SiO2 (P2_1/c)
functional: PBEsol
remark: without LO-TO splitting
top optical phonon: 1189 cm⁻¹
experimental value: SiO2 (P42/mnm): highest zone-centre phonon = 966.2 cm⁻¹ (Raman)

B2 CoGa
functional: PBEsol
density of states within about 0.2 eV of the Fermi level: 0.706 states/eV per atom
mean Fermi velocity: 2.662 10⁵ m/s

BaPdO3 (P6_3/mmc)
functional: LDA
energy of formation: -1.76 eV per atom

LiNbTeO6 (R3)
functional: PBEsol
volume: 11.4 Å³ per atom

ordered Hf0.75Zr0.25 (P-6m2)
functional: PET-OMat-S (machine-learned potential)
bulk modulus: 102 GPa

L12 TaRh3 (Pm-3m), +2.4% uniaxial strain along [001]
functional: PBEsol
lowest optical phonon at the zone centre (negative if imaginary): 117.5 cm⁻¹

Ti3Co (Immm), [100], [001] shear strain component = +4.5%
functional: AM05
calculated band gap: 0.00 eV
experimental value: unstrained Ti3Co (phase not stated): band gap = 0 eV (a metal, no gap)

Ge13C (I-4m2), -1% biaxial strain in the (001) plane
functional: r2SCAN+SOC
density of states within about 0.4 eV of the Fermi level: 0.070 states/eV per atom